Computed values

rock-salt lanthanum monosulfide (Fm-3m) | r2SCAN-L | volume: 25.3 Å³ per atom; vs measured: volume = 25.08 Å³/atom (diffraction)
MoTa3 (Cmmm) | PBEsol | volume: 17.0 Å³ per atom
GaFe3 (Immm), uniaxially strained by +2% along [010] | PET-OMat-S (machine-learned potential) | volume: 12.3 Å³ per atom; vs measured: unstrained GaFe3 (Pm-3m): volume = 12.45 Å³/atom (diffraction)
SnSc2MgO6 (R3), P = 12 GPa | SCAN+rVV10 | volume: 10.8 Å³ per atom